Compound, Symmetry, System, Functional, Remark, Result, expt.
beta-tin-type InSb (1 0 0) surface, -, thickness t = 14.5 Å, r²SCAN+SOC, doubtful: it includes the strain energy of another functional's geometry, surface formation energy 0.35 J/m^2, -
ZrMoN2, P-6m2, "(11-20) surface, 4.5 Å film", DFT (LDA), doubtful: it includes the strain energy of another functional's geometry, surface formation energy 2.12 J/m^2, -
monoclinic Sn2Ge6TeSSe6, "Cm, no. 8", -, rVV10, -, average nearest-neighbor distance around S (CN = 3) 2.617 Å; average nearest-neighbor distance around Te (CN = 3) 2.890 Å, -
monoclinic WMoS4, "C2/m, no. 12", "2D slab, thickness of 2 layers", DFT (LDA), -, calculated band gap Eg 1.21 eV, "WMoS4 (alloy, P63/mmc): band gap 2.2 eV (1 layer, 300 K, scanning tunnelling spectroscopy)"
alpha′-Ag3In (1 1 1) surface, "Pm-3m, no. 221", thickness t = 9.8 Å, DFT-PBE, -, "near-Fermi-level density of states (DOS, window half-width ≈ 0.2 eV) 0.416 states/eV per atom", -
tetragonal BaLiTeF, "P4/nmm, no. 129", -, DFT-PBE, -, calculated band gap Eg 2.62 eV, -
tetragonal Sr2FeO3Cl (1 0 0) surface, "P4/nmm, no. 129", thickness t = 9.7 Å, DFT-PBEsol, not the ground state, average nearest-neighbor distance 2.230 Å; slab thickness d between the centres of the outermost atoms 8.165 Å; minimum interatomic distance 1.836 Å, -
rhombohedral Zr3Si3N8, "R3, no. 146", "neutral N vacancy (next to 1 Si), 28-atom host supercell", DFT-PBE, -, total magnetic moment per cell 1 μ_B; largest on-site spin moment 0.311 μ_B, -
orthorhombic PtNiSi2 (1 0 0) surface, "Pmn21, no. 31", thickness t = 7.0 Å, revPBE, -, work function Φ 4.62 eV, -
fluorite-type SrCl2, Fm-3m, "Lu substituting for Sr, 1 in 16", DFT-PBE, doubtful, total magnetic moment per cell 0.986 μ_B, -
rhombohedral NaSn2As2 (11-20) surface, "R-3m, no. 166", thickness t = 4.1 Å, DFT-PBE, -, average nearest-neighbor distance 2.662 Å; slab thickness d between the centres of the outermost atoms 2.343 Å; minimum interatomic distance 2.587 Å, -
hexagonal Ge3Si3N8, "P-6, no. 174", "In at the Ge position, 1 out of 6", DFT-PBE, "doubtful: the moment doesn't fit the electron count, so bands are partly filled on this k-mesh", total magnetic moment per cell 0.844 μ_B; largest on-site spin moment 0.100 μ_B, -
Zn2SSe, P3m1, "(11-20) surface, 5.9 Å film", PET-OMat-S (machine-learned potential), -, surface formation energy 0.34 J/m^2, -
trigonal Ni9Al2Ge (0001) surface, "P-3m1, no. 164", thickness t = 12.2 Å, DFT-PBEsol, -, surface formation energy 2.29 J/m^2, -
tetragonal HfNi4As2 (0 0 1) surface, "P42/mnm, no. 136", thickness t = 7.5 Å, revPBE, -, "near-Fermi-level density of states (DOS, window half-width ≈ 0.2 eV) 0.850 states/eV per atom", -
monoclinic NbWS2Te2, "Cm, no. 8", -, r²SCAN+D3(BJ), -, formation energy per atom -0.68 eV/atom, -
orthorhombic VGeSn (0 1 0) surface, "Fdd2, no. 43", thickness t = 11.2 Å, DFT-PBEsol, -, "near-Fermi-level density of states (DOS, window half-width ≈ 0.2 eV) 0.909 states/eV per atom; degree of spin polarisation around EF 14.54 %; largest on-site spin moment 1.586 μ_B", -
B19 TiPt, Pmma, "(100) surface, 9.3 Å film", WC, doubtful: it includes the strain energy of another functional's geometry, surface formation energy 2.09 J/m^2, -
tetragonal KAu4Sn2, "I4/mcm, no. 140", "Na at the K position, 1 out of 4", PET-OMAD-S (machine-learned potential), -, ΔE_sub 0.18 eV, -
orthorhombic In5P3Sb2, "Imm2, no. 44", -, DFT-r2SCAN, -, formation energy per atom -0.29 eV/atom, -
In4P2AsSb, P-42m, "Si substituting for Sb, 1 in 4", PET-OMat-S (machine-learned potential), -, ΔE_sub 0.87 eV, -
orthorhombic InGaPAs (1 0 0) surface, "Pmn21, no. 31", thickness t = 4.1 Å, DFT-PBE, -, ionization potential (IP) 5.34 eV, -
PdAs2, I4/mmm, "sheet, 3 layers", LDA (VWN), doubtful, "near-Fermi-level density of states (DOS, window half-width ≈ 0.2 eV) 0.415 states/eV per atom", -
wurtzite LiCl (11-20) surface, -, thickness t = 7.9 Å, DFT-PBE, -, ionization potential (IP) 7.60 eV, -